CaMgSn (space group P6₃mc) by GGA-PBEsol -> ρλ figure of merit for basal-plane transport 58.99 10⁻¹⁶ Ω m², ρλ figure of merit for c-axis transport 85.31 10⁻¹⁶ Ω m², ν (Hill average) 0.195, polycrystalline longitudinal sound velocity 4.614 km/s, polycrystalline transverse sound velocity 2.841 km/s, Debye temperature from elastic constants 315.4 K
Ga₄PAs₃ (space group P-4m2) by r2SCAN-L -> volume per atom 22.2 Å^3/atom
Pb₄CdSnTe₆ (space group P-3m1) by PET-MAD-S 1.6 (machine-learned potential) (remark: without LO-TO splitting) -> highest phonon wavenumber at q = 0 (without LO–TO splitting) 130 1/cm
Pt6Ag2B (space group Fm-3m) by optB86b-vdW -> ΔEf -0.09 eV atom⁻¹
chalcopyrite CuGaSe₂, uniaxial strain ε = -0.8% along [100] by r2SCAN+D3(BJ)-ATM -> volume per atom 21.5 Å^3/atom [measured: unstrained CuGaSe2 (I-42d): volume = 21.76 Å³/atom (293 K, diffraction)]
PtTe (space group R-3m), uniaxial strain ε = +1.2% along [1-100] by HSE06+D3(BJ) -> calculated bandgap energy 0.00 eV [measured: unstrained PtTe (R-3m): band gap = 0 eV (a metal, no gap)]
Cs₂TeBr₄I₂ (space group I4/mmm) by HISS -> calculated bandgap energy 2.36 eV [measured: Cs2TeBr4I2 (alloy, Fm-3m): band gap = 1.73 eV (300 K, UV-vis absorption)]
β-GaS, uniaxial strain ε = +1.5% along [0001] by DD-r2SCANH -> calculated lowest direct bandgap 3.264 eV [measured: unstrained GaS (P63/mmc): smallest direct gap = 3.05 eV]
Rb₄AuCl₃ (space group Cmmm) by HSE06 -> calculated lowest direct bandgap 3.959 eV
NaBeAs (space group P-6m2), at the lattice parameters of NaBeP by HSE06 -> calculated bandgap energy 1.02 eV
Hf3ZrV4Sn4 (space group Amm2) by SevenNet-0 (machine-learned potential) (remark: doubtful: it relaxed to a cell whose proportions differ from the given one's by over 8%) -> Hill-averaged shear modulus GH 12.96 GPa, E_Hill 37.06 GPa, highest phonon frequency at q = 0 for the cell used in the calculation 234.8 1/cm, ΔE_mix vs. I4/mmm HfVSn and I4/mmm ZrVSn -0.775 meV/atom, ν (Hill average) 0.430, polycrystalline longitudinal sound velocity 3.441 km/s
Fe₃Co₄Ge₂ (space group P-3m1) by PET-OMat-S (machine-learned potential) (remark: without LO-TO splitting) -> highest phonon wavenumber at q = 0 (without LO–TO splitting) 250 1/cm
double perovskite Sr₂AlNbO₆, uniaxial strain ε = +1.6% along [110] by r2SCAN+D3(BJ)-ATM -> relative permittivity εr (electronic contribution, averaged over directions) 4.238, long-wavelength index of refraction (isotropic average) 2.059
O1-NiO2 (space group P-3m1) by r2SCAN+rVV10 -> volume per atom 9.5 Å^3/atom
Cd₃HgSSeTe₂ (space group Amm2) by r²SCAN -> calculated bandgap energy 0.39 eV
MgHg₄STe₄ (space group I-4m2) by HISS+SOC -> volume per atom 32.1 Å^3/atom
Hg₂As₃P (space group Pc) by HSE06 -> calculated bandgap energy 1.07 eV
Sr3Fe2O5 (space group Immm), at 2 GPa by GGA-PBEsol -> magnetization M 0.49 μB per atom
Mg2ZrAu4Ge (space group P4/mmm) by GGA-PBEsol -> lowest q = 0 optical phonon frequency ν_opt (minus sign if imaginary) 44.43 1/cm, 300 K lattice-scattering resistivity in the basal plane 28.63 μΩ cm, phonon-limited resistivity along the c axis at 300 K 63.56 μΩ cm, electron-phonon coupling constant λ 0.676, 300 K electron mean free path 4.218 nm
Ta₂CrMn₃ (space group R-3m) by r²SCAN (remark: doubtful) -> D(E) averaged from about 0.4 eV below to about 0.4 eV above EF 0.751 states/eV per atom, spin polarization near the Fermi level 25.40 %, Hill-averaged shear modulus GH 120.5 GPa, E_Hill 289.8 GPa, elastic stiffness coefficient c11 341.0 GPa, elastic stiffness coefficient c12 65.20 GPa
InGaAl2N4 (space group R-3m), at 20 GPa by r²SCAN -> a-axis length 2.928 angstrom, unit-cell edge length c 28.98 angstrom, ρ 6.819 g/cm³, nearest-neighbor distance averaged over all atoms 2.045 angstrom, smallest first-neighbour distance of aluminum 2.005 angstrom, maximum distance from Al to its first-shell neighbors 2.022 angstrom
Cu₂ZnIn₂S₅ (space group Cm) by r²SCAN -> ΔEf -0.72 eV atom⁻¹
Hf₃NbC₄ (space group Pm-3m), at the lattice parameters of Hf₃ZrC₄ by HSE06 -> D(E) averaged from about 0.2 eV below to about 0.2 eV above EF 0.155 states/eV per atom
Be3ZnCd2S4Se2 (space group P1) by PET-OMAD-S (machine-learned potential) -> volume per atom 18.8 Å^3/atom
Hf₂Ti₂Ru (space group R-3m) by SCAN+rVV10 -> ΔEf -0.44 eV atom⁻¹
TePI (space group P3m1) by rVV10 (remark: doubtful) -> κL,c(300 K) 0.862 W/m-K
Ti₂Sn (space group Cmmm) by r2SCAN+rVV10 -> D(E) averaged from about 0.2 eV below to about 0.2 eV above EF 0.980 states/eV per atom
Be2Zn4S2Te3Se (space group C2) by r²SCAN -> static dielectric constant 10.1
ZrAuIn (space group P63/mmc) by HSE06 -> D(E) averaged from about 0.2 eV below to about 0.2 eV above EF 0.249 states/eV per atom
Hf2SnN (space group R-3m) by HSE06 -> calculated bandgap energy 0.00 eV
ilmenite-type ZnSnO₃ (space group R-3) by r²SCAN -> a-axis length 5.299 angstrom, unit-cell edge length c 14.06 angstrom, ρ 6.762 g/cm³, nearest-neighbor distance averaged over all atoms 2.030 angstrom, Sn–neighbour distance averaged over the 6 closest atoms 2.078 angstrom [measured: a = 5.284, c = 14.091 Å (ilmenite, powder X-ray diffraction)]
Ti₃TaO₇ (space group C222₁) by r²SCAN -> magnetization M 0.20 μB per atom